Computed values

Compound, Symmetry, System, expt., Functional, Result
C3H9ClSn, P2_1/m, -, -, HSE06+D3, calculated minimum vertical band gap 6.057 eV
Al2Ga3P4Sb, Imm2, +1.5% biaxial strain in the (001) plane, -, HSE, calculated minimum vertical band gap 1.526 eV; energy relative to the unstrained structure 4.127 meV per atom; average of the two in-plane principal stresses (tension taken as positive) 1.899 GPa
InSbSe, Cm, -, -, r2SCAN+rVV10, calculated minimum vertical band gap 1.591 eV
AgTaO3, C2/m, at 6 GPa, -, M08-SO, calculated minimum vertical band gap 6.523 eV
C14H16Cl2N2O6, P-1, at 2 GPa, -, HSE06+D3(BJ), calculated minimum vertical band gap 2.448 eV
C22H12N2O2S, P-1, at 0.5 GPa, -, LDA, calculated minimum vertical band gap 0.838 eV
SnZnGeO5, C2/c, -, -, vdW-DF-cx, calculated minimum vertical band gap 1.876 eV
CsS3Br, R3m, on the lattice of CsS3Cl, -, HSE, calculated minimum vertical band gap 2.835 eV
AlRb3F6, I4/mmm, -, -, GW (G0W0@HSE06), calculated minimum vertical band gap 9.813 eV
orthorhombic AlKO2, -, +0.8% biaxial strain in the (001) plane, -, GGA-PBEsol, calculated minimum vertical band gap 4.076 eV
Pb3S2Te, Immm, -, -, HSE, calculated minimum vertical band gap 0.721 eV
SnNiLuLi, F-43m, -, -, HISS, calculated minimum vertical band gap 1.083 eV; direction-averaged hole mass m_h (harmonic mean) 0.196 mₑ
GaS, R-3m, at 1 GPa, "GaS (3-layer polytype, R-3m): band gap = 2.55 eV (film, room-temperature photoluminescence)", LDA, calculated minimum vertical band gap 1.389 eV
WZnCa2O6, R3, -, -, r²SCAN, calculated minimum vertical band gap 3.613 eV
UPdCu4, F-43m, -, -, GGA-PBEsol, calculated minimum vertical band gap 0.264 eV
Sc2S2Se, Immm, +4.5% shear strain between [001] and [100], -, DD-RSH-CAM, calculated minimum vertical band gap 2.830 eV